With r²SCAN+U+rVV10, we obtain for Sr2CoO2Br2 in I4/mmm an enthalpy of formation of -2.3 eV/atom. With r²SCAN+U, we obtain for V2SiO4 in Fd-3m an enthalpy of formation of -2.6 eV/atom. When GeO2 (phase not stated) is measured, the formation enthalpy is -580 kJ/mol (298 K). Calculations on alpha-cristobalite germanium(IV) oxide in P41212 with r²SCAN yield an enthalpy of formation of -1.7 eV/atom. Calculations on Li2FeO3 in Cc with r²SCAN+U yield an enthalpy of formation of -1.9 eV/atom. Calculations on Li4BaAs2 in R-3m with r²SCAN yield an enthalpy of formation of -1.0 eV/atom. Experimentally, LiAlO2 (P41212) has a formation enthalpy of -1190 kJ/mol, or -3.08 eV/atom (298 K, Kubaschewski's thermochemical tables). With r²SCAN, we obtain for LiAlO2 in Cccm an enthalpy of formation of -2.9 eV/atom. With r²SCAN+rVV10, we obtain for MoO2F in P4/mmm an enthalpy of formation of -2.3 eV/atom. With r²SCAN, we obtain for LaAuZnGe in Amm2 an enthalpy of formation of -0.8 eV/atom. Calculations on CaCrF5 in C2/c with r²SCAN+U yield an enthalpy of formation of -3.6 eV/atom. With r²SCAN, we obtain for Ra2ScNbO6 in I4/mmm an enthalpy of formation of -3.3 eV/atom. With r²SCAN, we obtain for AuInP2 in C2221 an enthalpy of formation of -0.2 eV/atom. With r²SCAN, we obtain for Rb2Cd5In3O10 in Pm an enthalpy of formation of -1.4 eV/atom. With r²SCAN+U, we obtain for Ba2ZnMoO6 in Fm-3m an enthalpy of formation of -2.6 eV/atom. When Al2Se3 (monoclinic, Cc) is measured, the formation enthalpy is -566.9 kJ/mol (298.15 K). With HSEsol, we obtain for dialuminum triselenide in Cc an enthalpy of formation of -1.0 eV/atom. With r²SCANh, we obtain for calcium metastannate in R-3 an enthalpy of formation of -2.5 eV/atom. Calculations on Mg2MnAs2 in Ibam with r²SCAN yield an enthalpy of formation of -0.6 eV/atom. Calculations on Ca4VO5 in R-3m with r²SCAN+U+rVV10 yield an enthalpy of formation of -3.1 eV/atom. With r²SCAN+rVV10, we obtain for TlInCl2 in P-1 an enthalpy of formation of -1.1 eV/atom. With r²SCAN, we obtain for Fe2In2Cr7S16 in R3m an enthalpy of formation of -0.9 eV/atom. With r²SCAN, we obtain for Gd3AsO3 in C2/m an enthalpy of formation of -3.1 eV/atom. Calculations on KNpO3 in Pm-3m with r²SCAN yield an enthalpy of formation of -3.0 eV/atom. With r²SCAN, we obtain for Sr2FeRhO6 in I4/m an enthalpy of formation of -2.1 eV/atom. Calculations on LiSrLa2AsS3 in Pmn21 with r²SCAN yield an enthalpy of formation of -2.1 eV/atom. Calculations on WIBr2 in Amm2 with HSE06+D3 yield an enthalpy of formation of -0.3 eV/atom. Calculations on Ni4H3 in Pm-3m with PBE yield an enthalpy of formation of 0.0 eV/atom. Calculations on barium disulfate in Imm2 with HSE06 yield an enthalpy of formation of -1.8 eV/atom. Calculations on L12 FeNi3 in Pm-3m with r²SCAN yield an enthalpy of formation of -0.1 eV/atom. With r²SCAN, we obtain for Sr2YN2Cl in R-3m an enthalpy of formation of -1.7 eV/atom. With PBE, we obtain for YPtAs in P63/mmc an enthalpy of formation of -1.2 eV/atom. With r²SCAN, we obtain for beta-CsCoO2 an enthalpy of formation of -1.4 eV/atom. Experimentally, Be(OH)2 (P212121) has a formation enthalpy of -904 kJ/mol, or -1.87 eV/atom (298 K). Calculations on beryllium dihydroxide in P31 with r²SCAN yield an enthalpy of formation of -1.8 eV/atom. Measurements on MnO (manganosite, Fm-3m) find a formation enthalpy of -92 kcal/mol (298 K). With HSE06, we obtain for MnO in F-43m an enthalpy of formation of -1.9 eV/atom.